Calculations on ZrN (zirconium mononitride) (#166) with DFT-r2SCAN yield a volume per atom of 12 Å3/atom. In experiments on ZrN (Fm-3m), the volume is 11.99 Å³/atom (diffraction). Calculations on Ca$_3$MgSe$_4$ (#65) with r2SCAN+rVV10 yield a calculated band gap of 2.6 eV. With r2SCAN+rVV10, we obtain for Ac$_6$Si$_2$O$_3$N$_6$ (#2) a heat of formation of -2.1 eV per atom. Calculations on EuY$_{17}$Ga$_5$SiO$_{36}$ (#8) with DFT-r2SCAN yield a volume per atom of 13 Å3/atom. Calculations on KVTeO$_5$ (#14) with r2SCAN+rVV10 yield a bulk modulus of 42 GPa. With r2SCAN+rVV10, we obtain for Sr$_{24}$AgSi$_7$O$_8$ (#6) a density of 4.13 g/cm3, a decomposition energy ΔE$_d$ (compound minus competing phases) of 16 meV/atom and a crystal binding energy relative to isolated atoms of 4.15 eV per atom. With DFT-r2SCAN, we obtain for Sc7Co8Sn7 (R3) a bulk modulus of 87 GPa. With DFT-r2SCAN, we obtain for K$_5$NaLiAl$_3$Ge$_2$O$_{12}$ (#1) a bulk modulus of 62 GPa. Calculations on SrLaScHfO$_6$ (#7) with DFT-r2SCAN yield a volume per atom of 13 Å3/atom. With DFT-HSE06, we obtain for MgScHfN3 (Imm2) a calculated minimum vertical gap between the valence and conduction bands of 2.26 eV and a calculated band gap with SOC of 1.46 eV. Calculations on Sn$_3$O$_2$F$_2$ (#36) (light: sun, lifetime: 1, gap: HSE06, bands: semilocal) with a photovoltaic cell's simulation (drift-diffusion, with HSE06's gap and AMSET on r2SCAN's bands) yield a PV cell open circuit voltage under solar irradiation of 0.65 V. With DFT-r2SCAN, we obtain for a (001)-oriented surface of OsSiTe (#14) a surface energy per unit area of 1.2 J/m2. With DFT-HSE06, we obtain for NaLaBe$_4$N$_4$ (#97) a calculated band gap of 2.9 eV. Calculations on a (201)-oriented surface of FeSi-type PtAl with DFT-r2SCAN yield a WF of 4.6 eV. With DFT-r2SCAN, we obtain for NaLaBiScO$_6$ (#7) a density of 6.36 g/cm3, a decomposition energy ΔE$_d$ (compound minus competing phases) of 18 meV/atom and a crystal binding energy relative to isolated atoms of 5.38 eV per atom. Calculations on a (01$\bar{1}$2)-oriented surface of Chevrel-phase Mo$_3$Te$_4$ with r2SCAN+rVV10 yield a WF of 5.2 eV.